ordered Sn₀.₅Ge₀.₅O₂ (Cmmm), +1% biaxial strain parallel to (001)
functional: DFT (PBEsol)
remark: without LO-TO splitting
top zone-centre optical mode: 755 cm⁻¹

fluorite zirconia
functional: PET-OMat-S (machine-learned potential)
remark: without LO-TO splitting
top zone-centre optical mode: 545 cm⁻¹
observed: ZrO2 (monoclinic, P21/c): highest zone-centre phonon 757 cm⁻¹ (highest Raman-active mode, Raman spectroscopy)

Li₂PbTa₂O₇ (lithium lead tantalum oxide) (I4/mmm)
functional: MACE-MPA-0 (machine-learned potential)
remark: without LO-TO splitting
top zone-centre optical mode: 758 cm⁻¹

ordered In₀.₂₅Ga₀.₇₅As (Amm2)
functional: r2SCAN meta-GGA
remark: without LO-TO splitting
top zone-centre optical mode: 256 cm⁻¹

ordered Hf₀.₅Ti₀.₅VO₄ (Pm)
functional: PET-OMat-S (machine-learned potential)
remark: without LO-TO splitting
top zone-centre optical mode: 983 cm⁻¹

w-indium nitride, -0.5% [0001] uniaxial strain
functional: AM05
remark: without LO-TO splitting
top zone-centre optical mode: 561 cm⁻¹
observed: InN (F-43m): highest zone-centre phonon 457 cm⁻¹ (film, Raman scattering)

ordered Ca₀.₅Sr₀.₅ZrO₃ (P4/mmm)
functional: rigid-ion Morse (force field)
remark: without LO-TO splitting
top zone-centre optical mode: 920 cm⁻¹

HfC (hafnium carbide) (Fm-3m), cell parameters taken from NbC
functional: MACE-MPA-0 (machine-learned potential)
remark: without LO-TO splitting
top zone-centre optical mode: 480 cm⁻¹

gamma-gallium selenide
functional: PBE+D3(BJ)
remark: without LO-TO splitting
top zone-centre optical mode: 303 cm⁻¹
observed: highest zone-centre phonon 307.4 cm⁻¹ (γ, single crystal, 298 K, A1 mode, Raman scattering)

Hf₃Ti₃CN₅ (P2/m)
functional: PET-MAD-S 1.6 (machine-learned potential)
remark: without LO-TO splitting
top zone-centre optical mode: 671 cm⁻¹

ordered CuIn₀.₅Ga₀.₅O₂ (P-3m1), +1.2% biaxial strain parallel to (0001)
functional: MACE-MPA-0+D3(BJ) (machine-learned potential)
remark: without LO-TO splitting
top zone-centre optical mode: 676 cm⁻¹

1T-hafnium disulfide (P-3m1)
functional: PBE+D3(BJ)
remark: without LO-TO splitting
top zone-centre optical mode: 331 cm⁻¹
observed: highest zone-centre phonon 336 cm⁻¹ (single crystal, Raman scattering)

ordered CaZr₀.₅Ti₀.₅O₃ (Pmm2)
functional: rigid-ion Morse (force field)
remark: doubtful: it relaxed to a cell whose proportions differ from the given one's by over 8%; without LO-TO splitting
top zone-centre optical mode: 1041 cm⁻¹

Ba₂SbNbO₆ (P4/mmm)
functional: MACE-MPA-0 (machine-learned potential)
remark: without LO-TO splitting
top zone-centre optical mode: 578 cm⁻¹

3C-silicon carbide (F-43m), -2% biaxial strain parallel to (111)
functional: DFT (PBE)
remark: without LO-TO splitting
top zone-centre optical mode: 817 cm⁻¹
observed: unstrained SiC (3C (zinc blende), F-43m): highest zone-centre phonon 797.5 cm⁻¹ (292 K, FTIR reflectance)

ZrGeSi2O8 (Cmm2)
functional: rigid-ion Morse (force field)
remark: without LO-TO splitting
top zone-centre optical mode: 1025 cm⁻¹